1. cubic LuIn3 [#221], -3.6% biaxial strain in the (001) plane: PBE+D3 calculated E_gap 0.0 eV; vs measured: unstrained LuIn3 (Pm-3m): band gap = 0 eV (a metal, no gap)
2. orthorhombic LaSO [#64], -2.25% biaxial strain in the (001) plane, other dimensions held: HSE06@PBE calculated E_gap 2.6 eV; vs measured: unstrained LaSO (Cmce): band gap = 2.56 eV (powder, diffuse reflectance)
3. orthorhombic HfW3Si4 [#25]: BLYP calculated E_gap 0.0 eV
4. Be3ZnO3S [Pm]: HSE06@PBE calculated E_gap 2.6 eV
5. Hf2SnS6, free-standing 2D crystal: LDA calculated E_gap 0.9 eV
6. α-SnO [P4/nmm], +1.6% biaxial strain in the (001) plane: PBE+D3(BJ) calculated E_gap 0.2 eV; vs measured: unstrained SnO (P4/nmm): band gap = 0.7 eV
7. trigonal ordered ZnS0.5Se0.5 [#156]: HSE03 calculated E_gap 2.5 eV
8. hexagonal B6N5P [#187]: PBE0 calculated E_gap 1.0 eV
9. tetragonal Co2PdPtCu4 [#99], at 5 GPa: PBE calculated E_gap 0.0 eV
10. tetragonal InAuO [#123]: PBE (remark: doubtful: it relaxed to a cell whose proportions differ from the given one's by over 8%) calculated E_gap 0.0 eV
11. monoclinic ordered Si0.5Ge0.5 [#8], +3% shear strain between [010] and [001]: HSE06@PBE calculated E_gap 0.9 eV; vs measured: Si0.5Ge0.5 (alloy, amorphous): optical gap = 1.45 eV (film, hydrogenated a-Si,Ge:H, about 50 at.% Ge, glow discharge, Tauc plot)
12. cubic Cs2RbInF6 [#225], -1.5% uniaxial strain along [111]: PBEsol calculated E_gap 5.5 eV
13. tetragonal BaCaHf2O6 [#123]: GW (G0W0@PBE) calculated E_gap 5.3 eV
14. tetragonal ordered Hf0.2Zr0.8O2 [#87], +1.5% biaxial strain in the (100) plane, other dimensions held: HSE06 calculated E_gap 4.7 eV
15. rhombohedral GePtF6 [#166]: PBE0@PBE calculated E_gap 4.3 eV
16. SrVAs2 [P21/c]: WC (remark: doubtful: the gap is so narrow that the bands may be crossed or inverted) calculated E_gap 0.0 eV
17. orthorhombic Ba2AsTaO6 [#25]: PBEsol calculated E_gap 0.0 eV
18. HfSnS4, sheet: HSE06 calculated E_gap 1.2 eV
19. monoclinic Cd2Zn2Se3Te [#8], -3% biaxial strain in the (001) plane: HSE06@PBE calculated E_gap 1.0 eV
20. CaY2Ta2O9 [I4/mmm], at 4 GPa: vdW-DF-cx calculated E_gap 2.0 eV
21. tetragonal YTaO4 [#115], at 2.5 GPa: r²SCAN+rVV10 calculated E_gap 2.8 eV; vs measured: YTaO4 (phase not stated) at ambient pressure: optical gap = 5.0 eV (luminescence excitation spectrum)
22. monoclinic ordered Ge0.25Si0.75O2 [#10]: GW (G0W0@PBE) calculated E_gap 6.1 eV
23. cubic perovskite BaZrO3, +1.2% uniaxial strain along [111]: GW (G0W0@PBEsol) calculated E_gap 4.7 eV; vs measured: unstrained BaZrO3 (Pm-3m): band gap = 4.93 eV (powder, diffuse reflectance)
24. BiSbSeTe2 [P21/m]: r²SCAN+D4 calculated E_gap 0.3 eV